DFT results

| formula | symmetry | case | experiment | method | result |
|---|---|---|---|---|---|
| YGaN₂ | P2/m | at the lattice parameters of ScGaN₂ | - | HSE06 | computed smallest valence-to-conduction band gap at the same k-point 2.115 eV |
| zinc-blende beryllium sulfide | F-43m | - | bulk modulus 105 GPa | PET-MAD-S 1.6 (machine-learned potential) | bulk elastic modulus 95 GPa |
| In6PAs4Sb | Pmm2 | - | - | PBEsol | volume 28.8 Å^3/atom |
| magnesium metasilicate | C2/m | +1.6% (001) biaxial strain | - | optB88-vdW | energy relative to the unstrained structure 4.720 meV/atom; average in-plane stress (tensile positive) 4.503 GPa |